Computed values

| Compound | Symmetry | System | expt. | Method | Result |
|---|---|---|---|---|---|
| K2Li4SbAs | Pmm2 | - | - | MACE-MPA-0 (machine-learned potential) | volume per atom 25.7 Å³ per atom |
| C2Cl4N3P | Cmcm | -1.5% biaxial strain in the (010) plane | - | HSE06+D3 | calculated smallest valence-to-conduction band gap at the same k-point 4.961 eV; ΔE vs. the undeformed cell 0.641 meV atom⁻¹; average of the two in-plane principal stresses (tension taken as positive) -0.241 GPa |
| chalcopyrite CuAlTe2 | - | (001) biaxial strain, ε_∥ = +3%, ε_⊥ = 0 | - | PET-OMAD-S (machine-learned potential) | ΔE vs. the undeformed cell 16.80 meV atom⁻¹; average of the two in-plane principal stresses (tension taken as positive) 3.112 GPa |
| L12 TiPt3 | - | - | volume = 14.80 Å³/atom (diffraction) | TPSS | volume per atom 15.1 Å³ per atom |
| AgCa2GaS4 | Pmn2_1, No. 31 | - | - | DFT-HSE06 | calculated band-gap energy 3.09 eV |
| Fe4CoNi15 | P4/mmm, No. 123 | - | - | MEAM (force field) | compression modulus 187 GPa |
| HfPt2Se5Te | P3m1, No. 156 | ε_biax = +0.75% in the (0001) plane | - | r2SCAN+rVV10 | ΔE vs. the undeformed cell 1.375 meV atom⁻¹; average of the two in-plane principal stresses (tension taken as positive) 1.164 GPa |
| cubic GaN | - | -0.8% strain applied along the [110] axis | unstrained GaN (zincblende, F-43m): density = 6.095 g/cm³ | DFT-HSE06 | ρ 6.140 g cm⁻³; ⟨d_NN⟩ 1.943 Å; shortest N nearest-neighbour distance 1.943 Å; maximum distance from N to its first-shell neighbors 1.947 Å; average strain perpendicular to the loading direction 0.197 % |
| C6H6Ga2F2O4 | P-1, No. 2 | - | - | rVV10 | E_f -0.83 eV/atom |
| MoFe2Pt3 | P4/mmm | -0.8% biaxial strain in the (001) plane | - | PBEsol+DMFT | largest lasting magnetic moment of any d shell in the paramagnetic regime 2.517 Bohr magnetons; maximum equal-time d-shell moment 2.765 Bohr magnetons |
| CdSnO3 | R-3c, No. 167 | ε_biax = +1% in the (0001) plane | - | DFT-PBEsol | volume per atom 12.5 Å³ per atom |
| ordered Cd0.25Hg0.75S | Fmm2, No. 42 | - | - | DFT-r2SCAN | volume per atom 26.0 Å³ per atom |
| InGaB2As4 | P1, No. 1 | ε_biax = +1.5% in the (001) plane | - | DFT-HSE06 | calculated band-gap energy 0.77 eV |
| Ag3Pd3InSb | Imm2, No. 44 | ε_biax = -1.2% in the (010) plane | - | DFT-r2SCAN | a 4.732 Å; b-axis lattice constant 4.846 Å; c-axis lattice parameter 12.09 Å; ρ 10.54 g cm⁻³; ⟨d_NN⟩ 2.762 Å; shortest Pd nearest-neighbour distance 2.740 Å |
| MoMnAs | P-43m, No. 215 | - | - | DFT-r2SCAN | near-Fermi-level density of states (DOS, window half-width ≈ 0.4 eV) 0.397 states/eV per atom |
| Mn2Al | I4/mmm, No. 139 | ε_biax = +0.5% in the (110) plane | - | MACE-MPA-0 (machine-learned potential) | ΔE vs. the undeformed cell 0.553 meV atom⁻¹; average of the two in-plane principal stresses (tension taken as positive) 1.450 GPa |